DFT results

Task: estimate the PET-OMAD-S (machine-learned potential) result for Nb4Zr2C3 [P-3m1].
Answer: formation energy -0.57 eV/atom

Task: estimate the PET-OMat-S (machine-learned potential) result for Nb3TiC2N2 [P4/mmm].
Answer: volume 10.9 Å³/atom

Task: estimate the PET-OMAD-S (machine-learned potential) result for monoclinic indium digermanate (+1.5% biaxial strain in the (001) plane).
Answer: energy relative to the unstrained cell 3.141 meV/atom and mean in-plane stress, positive in tension 2.529 GPa

Q: What does AM05 give for PtPd3Mn4 [P4/mmm] (remark: not the ground state)?
A: The calculated band gap is 0.00 eV.

Task: estimate the PET-OMat-S (machine-learned potential) result for In2Ga2AlP5 [I-4m2].
Answer: formation energy -0.37 eV/atom

Q: What does N12 give for RuTiCN [R-3m]?
A: The density of states within about 0.2 eV of the Fermi level is 0.734 states/eV per atom.

Task: estimate the optB88-vdW result for Cu3Au-type InPt3 (+1.5% uniaxial strain along [111]).
Answer: volume 16.9 Å³/atom
As measured, unstrained InPt3 (Pm-3m) has a volume of 15.86 Å³/atom (diffraction).

Q: What does PBEsol give for AlNiPtCo2Si [I212121] (-1% biaxial strain in the (100) plane) (remark: without LO-TO splitting)?
A: The highest zone-center phonon frequency is 443 cm-1.

Q: What does LDA+SOC give for D019 Co3W (-1% uniaxial strain along [0001])?
A: The net magnetic moment is 0.14 μB/atom.

Q: What does r2SCAN give for Ir3CoBa2As4 [C222]?
A: The volume is 21.2 Å³/atom.

Q: What does vdW-DF3-opt2 give for Al3Ga2InAs6 [P3m1]?
A: The formation energy is -0.36 eV/atom.

Task: estimate the PBEsol result for Hg4S3Se [Cm].
Answer: volume 26.2 Å³/atom

Q: What does LDA+U give for Zn2Ba3Sb4 [C2/m]?
A: The volume is 31.2 Å³/atom.

Task: estimate the MN12-SX result for Pd2ZrSr [P4/mmm] (-1.5% biaxial strain in the (001) plane, other dimensions held).
Answer: density of states within about 0.2 eV of the Fermi level 0.527 states/eV per atom

Q: What does optB86b-vdW give for InGa3Al2Sb6 [Cm] (remark: doubtful: the gap is so narrow that the bands may be crossed or inverted)?
A: The calculated smallest direct gap is 0.042 eV.

Q: What does TM give for In2Ba6ON [Fm-3m]?
A: The formation energy is -0.86 eV/atom.